First-principles data

compound & space group & case & theory & remark & result & measured \\
\hline
ilmenite-type MnGeO3 & - & - & hybrid DFT (HSE06) & - & site magnetic moment (max.) 4.16 Bohr magnetons; spontaneous magnetization 0.00 T; ferromagnetic stabilization energy relative to the lowest competing magnetic order -50 meV per magnetic atom & ordered moment 4.6 μB (for Mn, at 4.2 K, by neutron diffraction, on a powder) \\
YGe3 & Cmcm & (131) surface & DFT (r2SCAN) & on (131), next to Ge and Y & activation barrier E_a for H2(ads) dissociation calculated with the r2SCAN functional 0.64 eV; r²SCAN barrier height E_b for dissociative chemisorption of gaseous H2 0.425 eV; r2SCAN energy of H2 fragments coadsorbed on neighboring sites 0.02 eV; TS energy for H2 bond scission calculated with the r2SCAN meta-GGA 0.43 eV & - \\
zinc-blende AlAs & No. 216 & - & DD-RSH-CAM with spin-orbit coupling & - & offset of the lowest direct gap above the band gap calculated with DD-RSH-CAM 0.86 eV & - \\
orthorhombic TlBa7(O2)8 & No. 42 & - & PBE0 & - & mass per unit volume 5.82 g/cm³; ΔE vs. competing phases 79 meV/atom & - \\
tetragonal InSn3Te4 & No. 123 & (111)-oriented surface & r2SCAN+rVV10 & - & workfunction 4.32 eV & - \\
tetragonal Pd5PbSi & No. 123 & - & DFT (r2SCAN) & - & volume 16.2 A^3/atom & - \\
orthorhombic Mg2Pt5Ge & No. 65 & (221)-oriented surface & DFT (r2SCAN) & - & E_surf 1.49 J m⁻² & - \\
Ti3N2 & R-3c & - & r2SCAN+rVV10 & - & calculated band gap E_g 0.00 eV & - \\
triclinic Bi12MnIn3O28 & No. 1 & - & DFT (r2SCAN) & - & mass per unit volume 8.79 g/cm³; ΔE vs. competing phases 55 meV/atom; E_coh 3.97 eV/atom & - \\
hexagonal ZrTi2N & No. 194 & (0001)-oriented surface & DFT (r2SCAN) & - & E_surf 1.94 J m⁻² & - \\
tetragonal CaCuN & No. 131 & - & hybrid DFT (HSE06) & - & calculated band gap E_g 1.38 eV & - \\
orthorhombic Ti6SnBi & No. 38 & - & DFT (r2SCAN) & - & mass per unit volume 6.88 g/cm³; ΔE vs. competing phases 23 meV/atom; E_coh 4.45 eV/atom; N(E_F) 0.51 per eV per atom & - \\
Ti2PdCu2 & Immm & (110) surface, slab: large & BEEF-vdW, on RPBE's structures & - & adsorption energy ΔE_ads of CO calculated with the BEEF-vdW functional -2.00 eV & - \\
PrOS & Cmce & - & DFT (r2SCAN) & - & shear modulus of elasticity 46 GPa; Young's modulus E 119 GPa & - \\
orthorhombic NbIr5 & No. 65 & (111)-oriented surface & DFT (r2SCAN) & - & workfunction 4.81 eV & - \\
orthorhombic Ba4Zn3Al & No. 25 & (013)-oriented surface & DFT (r2SCAN) & - & E_surf 0.52 J m⁻² & - \\
orthorhombic FeAsO4 & No. 62 & - & r2SCAN+U & - & formation energy per atom -1.54 eV/atom & FeAsO4 (P21/c): formation enthalpy -899 kJ/mol (298.15 K, calorimetry) \\
tetragonal Ta3Si4 & No. 139 & - & DFT (r2SCAN) & - & shear modulus of elasticity 135 GPa; Young's modulus E 328 GPa & - \\
PbMo2O5(SeO3)2 & P-1 & - & hybrid DFT (HSE06) & - & net spin moment 0.00 μB/atom & - \\
Sc7Cu2Te2 & Imm2 & - & DFT (r2SCAN) & the magnetic order is undecided & site magnetic moment (max.) 0.19 Bohr magnetons; spontaneous magnetization 0.09 T; magnitude of the spin polarisation P at the Fermi energy 19 %; ferromagnetic stabilization energy relative to the lowest competing magnetic order 2 meV per magnetic atom & - \\
tetragonal Ag2CdSiTe4 & No. 82 & - & r2SCAN+rVV10 & - & shear modulus of elasticity 14 GPa; Young's modulus E 38 GPa & - \\
tetragonal Eu4Bi2O & No. 139 & - & DFT (r2SCAN) & the magnetic order is undecided & net spin moment 4.00 μB/atom & - \\
rhombohedral SnV16Si7O56 & No. 148 & - & DFT (r2SCAN) & - & formation energy per atom -2.55 eV/atom & - \\
In2HfI6 & R-3 & (0001) surface & band alignment in G0W0 (on r2SCAN's bands) & - & G0W0 ionization potential 6.89 eV; EA (G0W0, most stable surface) 3.73 eV & - \\
AgCd2AlTe4 & I-42m & - & r2SCAN+rVV10 & - & mass per unit volume 5.58 g/cm³; ΔE vs. competing phases 1 meV/atom; E_coh 2.91 eV/atom & - \\
tetragonal Cu2AlBSe4 & No. 82 & - & DFT (r2SCAN) & - & shear modulus of elasticity 40 GPa; Young's modulus E 104 GPa & - \\
orthorhombic MgGa2SiN4 & No. 31 & - & DFT (r2SCAN) & - & net spin moment 0.00 μB/atom & - \\
tetragonal MnCo2Ga4 & No. 123 & (112)-oriented surface & DFT (r2SCAN) & on (112), N next to Co and Ga, H to Co & activation barrier E_a for NH3(ads) dissociation calculated with the r2SCAN functional 1.04 eV; r²SCAN barrier height E_b for dissociative chemisorption of gaseous NH3 0.19 eV; TS energy for NH3 bond scission calculated with the r2SCAN meta-GGA 0.193 eV & - \\
orthorhombic LaPdGe2 & No. 63 & - & DFT (r2SCAN) & - & net spin moment 0.00 μB/atom & - \\
tetragonal UCoGa5 & No. 123 & - & DFT (r2SCAN) & - & volume 17.1 A^3/atom & volume 17.21 Å³/atom (diffraction) \\
monoclinic Ca2AgSi2 & No. 12 & - & DFT (r2SCAN) & - & shear modulus of elasticity 41 GPa; Young's modulus E 100 GPa & - \\
rhombohedral NiGeO3 & No. 148 & - & r2SCAN+U+rVV10 & - & shear modulus of elasticity 108 GPa; Young's modulus E 278 GPa & - \\